Computed values

## InScS₃ (space group P2₁/m)
hybrid DFT (HSE06) results
computed electronic band gap: 2.04 eV

## Al₄CdAs₄S (space group R3m)
DFT (r2SCAN) results
computed electronic band gap: 1.96 eV

## ZnSc2Se4 (space group Fd-3m)
hybrid DFT (HSE06) results
computed electronic band gap: 1.01 eV
experiment: band gap = 1.33 eV (powder, band-to-band photoluminescence peak)

## K₂MgMo₂O₈·2H₂O (space group P-1)
hybrid DFT (HSE06) results
computed electronic band gap: 5.93 eV